| compound | symmetry | case | theory | result | measured |
|---|---|---|---|---|---|
| ScRhPtPd | #47 | - | r2SCAN+SOC | density of states within about 0.2 eV of the Fermi energy 0.969 states/eV per atom; average Fermi velocity 3.610 10⁵ m/s | - |
| YInW2O8 | #164 | - | PBEsol | compression modulus 34 GPa | - |
| MgSb2 | #71 | - | r2SCAN+SOC | computed band gap 0.0 eV | - |
| YCuSnSe2S | #9 | - | SevenNet-l3i5 (machine-learned potential) | compression modulus 33 GPa | - |
| HfWGe2Si2 | #99 | on the lattice of NbWGe2Si2 | r2SCAN | ρph(300 K) in the ab plane 16.88 μΩ·cm; phonon-limited resistivity along the c axis at room temperature 26.18 μΩ·cm; EPC constant λ 0.455; electronic mean free path at room temperature 10.11 nm | - |
| solid hydrogen peroxide (HO) | P41212 | +1.6% biaxial strain in the (110) plane | rVV10 | cell volume per atom 8 A^3/atom | unstrained HO (P41212): volume = 8.24 Å³/atom (diffraction) |
| CaMn2O5 | Pmmn | - | SOGGA | computed band gap 0.3 eV | - |
| CdSbO2I | #11 | - | HSE06 | polycrystalline shear wave velocity 1.557 km s⁻¹; θD^el 189.1 K | - |
| Co3NiCu8 | #164 | - | r2SCAN | total magnetic moment per atom 0.5 Bohr magnetons per atom | - |
| Li2HgGeS2Te2 | C2 | - | r2SCAN | ε(0) 12 | - |
| silicon carbide (SiC) | #65 | - | PET-MAD-S 1.6+D3(BJ) (machine-learned potential) | cell volume per atom 14 A^3/atom | SiC (R3m): volume = 10.33 Å³/atom (diffraction) |
| SrMg2Cu2 | #139 | - | MACE-MPA-0 (machine-learned potential) | elastic constant C44 22.82 GPa; ν (Hill average) 0.294; speed of sound (longitudinal, polycrystalline) 4.028 km s⁻¹; polycrystalline shear wave velocity 2.175 km s⁻¹; θD^el 256.0 K | - |
| ordered Hf0.5Ti0.5IrAgGa | #115 | - | r2SCAN | density of states within about 0.2 eV of the Fermi energy 0.638 states/eV per atom | - |
| B3N2Sb | #155 | - | r2SCAN+rVV10 | cell volume per atom 15 A^3/atom | - |
| ordered RaBe2As0.5P1.5 | #38 | - | PBEsol | computed band gap 0.2 eV | - |
| Nb6AlSn | #200 | - | r2SCAN+SOC | formation energy per atom -0.2 eV per atom | - |